Simulation summary

1. Zr5TiN6 (zirconium titanium nitride) in C2/m, ε_[001] = +4.5%, uniaxial: PW91 calculated bandgap 0.00 eV
2. B4AsSb3 in Amm2: PBE+D3(BJ) formation energy from the elements 0.34 eV/atom
3. intermetallic LiPt6Zn in P4/mmm: PET-OMAD-S (machine-learned potential) bulk modulus K 202 GPa
4. ordered Hf0.25Zr0.75O2 in Pmm2, under biaxial strain of +3% in the (001) plane: HSE06@PBE calculated bandgap 5.54 eV
5. PdZnPb2O6 (palladium zinc lead oxide) in R3: PBEsol arithmetic mean of the Voigt and Reuss shear moduli 35.92 GPa, E_VRH 97.29 GPa, single-crystal elastic constant C11 224.2 GPa, single-crystal elastic constant C12 121.8 GPa, single-crystal elastic constant C13 74.46 GPa, single-crystal elastic constant C33 109.5 GPa
6. PdNiGe2 (palladium nickel germanide) in Pmn21, ε_[001] = -0.5%, uniaxial: r2SCAN cell volume per atom 14.8 Å³ per atom
7. YAlO3 (yttrium aluminum oxide) in Imma, ε_[100] = -2.25%, uniaxial: r2SCAN (remark: doubtful) directional harmonic mean hole mass ⟨1/mh*⟩⁻¹ 1.767 m0
8. Hf2Zr5N7 (hafnium zirconium nitride) in R-3m: PBE a-axis length 3.238 Å, c-axis lattice parameter 55.51 Å, theoretical density 9.004 g cm⁻³, mean distance to the closest neighbouring atom 2.279 Å, min. Zr–1NN distance 2.291 Å, largest Zr–ligand distance in the first coordination shell 2.321 Å
9. ZrWMo2N4 (zirconium tungsten molybdenum nitride) in P2/m, ε_[010] = -1.5%, uniaxial: PBE near-Fermi-level density of states (DOS, window half-width ≈ 0.2 eV) 0.451 states/eV per atom
10. In2GaScSb4 (indium gallium scandium antimonide) in P3m1: PBEsol theoretical density 5.186 g cm⁻³, mean distance to the closest neighbouring atom 2.763 Å, a-axis length 4.522 Å, c-axis lattice parameter 15.03 Å, mean distance d_avg of the 4 nearest atoms from the Sb site 2.787 Å
11. SiH in P-3m1, -3% biaxial strain in the (0001) plane, other dimensions held: PET-MAD-S 1.6+D3(BJ) (machine-learned potential) strain-induced change in total energy 13.10 meV/atom, average of the two in-plane principal stresses (tension taken as positive) -4.444 GPa
12. SnTi2O6 (tin titanium oxide) in C222: PBE0 calculated bandgap 5.81 eV
13. rock-salt InN: r2SCAN cell volume per atom 12.6 Å³ per atom [measured: InN (P63mc): volume 15.39 Å³/atom (diffraction)]
14. InBAs2 in P3m1: PBE near-Fermi-level density of states (DOS, window half-width ≈ 0.2 eV) 0.168 states/eV per atom, Fermi velocity averaged over the Fermi surface 3.894 10⁵ m/s
15. In2AlSb3 in P3m1: PBE+D3(BJ) minimum optical phonon frequency ω_min at the Γ point (imaginary modes negative) 25.08 cm-1
16. WMoO6, sheet, +2.4% uniaxial strain along a shortest lattice vector: PBE resulting in-plane strain in the transverse direction -0.525 %
17. Cd3HgTe4 in Cm, -1.5% biaxial strain in the (010) plane: PBEsol a-axis length 16.77 Å, b-axis length 4.669 Å, c-axis lattice parameter 7.824 Å, theoretical density 6.426 g cm⁻³, mean distance to the closest neighbouring atom 2.795 Å, min. Te–1NN distance 2.792 Å
18. Ba3Hf2Te7 (barium hafnium telluride) in I4/mmm: PET-MAD-S 1.6 (machine-learned potential) arithmetic mean of the Voigt and Reuss shear moduli 15.18 GPa, E_VRH 40.61 GPa, single-crystal elastic constant C11 76.61 GPa, single-crystal elastic constant C12 21.14 GPa, single-crystal elastic constant C13 27.64 GPa, single-crystal elastic constant C33 69.38 GPa
19. Y2Si2O7 in P21/m: PBEsol calculated direct gap Eg,dir 5.324 eV
20. W3MoO12 in P4mm, -1.6% biaxial strain in the (001) plane: PBE calculated bandgap 0.18 eV
21. NaAlH4 (sodium aluminum hydride) in P42/nmc: AM05 electron effective mass 0.69 m0
22. ordered Ge0.3Si0.7 in R3m, under biaxial strain of -0.8% in the (010) plane: PBEsol (remark: doubtful: the gap is so narrow that the bands may be inverted) directional harmonic mean hole mass ⟨1/mh*⟩⁻¹ 0.159 m0
23. ordered PbZr0.5Ti0.5O3 in Pmm2: SCAN (remark: doubtful) electron effective mass 1.13 m0
24. Ta2NbAsO10 in Pm: MACE-MPA-0 (machine-learned potential) cell volume per atom 13.8 Å³ per atom